Computed values

Task: estimate the DFT (PBEsol) result for In$_5$IrSm$_3$ in P-62m.
Answer: calculated density 9.33 g/cc, ΔE vs. competing phases -4 meV per atom and electronic density of states at the Fermi level N(E$_F$) 0.44 per eV per atom

Task: estimate the r2SCAN meta-GGA result for AlPt$_3$GeSi in P2$_1$/c.
Answer: volume 15.6 Å^3/atom

Q: What does r2SCAN meta-GGA give for Nb$_4$TiS$_4$ in P-1?
A: The calculated density is 5.90 g/cc, the ΔE vs. competing phases is 23 meV per atom, the cohesive energy is 5.81 eV atom⁻¹ and the electronic density of states at the Fermi level N(E$_F$) is 0.38 per eV per atom.

When WB2 (P63/mmc) is measured, the bulk modulus is 349 GPa (powder, ultrasonic).
Task: estimate the r2SCAN meta-GGA result for hP12-tungsten diboride.
Answer: B$_0$ 337 GPa

As measured, Nb3S4 (P63/m) has a band gap of 0 eV (a metal, no gap).
Task: estimate the B3LYP result for Nb$_3$S$_4$ in P6$_3$/m.
Answer: theoretical electronic band gap 0.00 eV

Task: estimate the HSE06 hybrid DFT result for TiSi$_5$N$_8$ in Pm.
Answer: E$_f$ -1.17 eV atom⁻¹

Task: estimate the r2SCAN+rVV10 result for a (210) slab of Hf$_3$PbSi$_4$O$_{16}$ in P-4m2.
Answer: specific surface energy 1.72 J m⁻²

Task: estimate the r2SCAN+rVV10 result for sulvanite-type copper vanadium telluride in P-43m.
Answer: E$_f$ -0.28 eV atom⁻¹

Q: What does r2SCAN+rVV10 give for a (100) slab of Ga$_2$ZnCl$_4$ in P2$_1$/c?
A: The ionization potential (IP) is 6.62 eV.

Task: estimate the r2SCAN meta-GGA result for CuV3O9 in C2/c.
Answer: volume 14.5 Å^3/atom

Task: estimate the r2SCAN meta-GGA result for NiGeO3 in R-3.
Answer: B$_0$ 218 GPa

Task: estimate the r2SCAN meta-GGA result for Co$_2$ZrScSi$_2$ in P-62m.
Answer: maximum local magnetic moment 1.48 Bohr magnetons, volume magnetization μ$_{0M}$ 0.00 T, absolute DOS spin polarization at E$_F$ 0.00 % and ferromagnetic stabilization energy relative to the lowest competing magnetic order -9 meV per magnetic atom

Q: What does r2SCAN+rVV10 give for In$_7$Li$_3$P$_8$ in I-4m2?
A: The calculated density is 4.34 g/cc, the ΔE vs. competing phases is 53 meV per atom and the cohesive energy is 3.29 eV atom⁻¹.

Q: What does r2SCAN meta-GGA give for a (001) slab of SnPbY$_2$Ge$_2$ in Pmmn?
A: The workfunction is 4.14 eV.

Task: estimate the r2SCAN meta-GGA result for Al$_2$Cd$_{15}$Ca$_2$Si$_6$O$_{32}$ in P-1.
Answer: calculated density 5.47 g/cc

Task: estimate the r2SCAN meta-GGA result for WScBaKO$_6$ in P4$_2$/mmc.
Answer: B$_0$ 160 GPa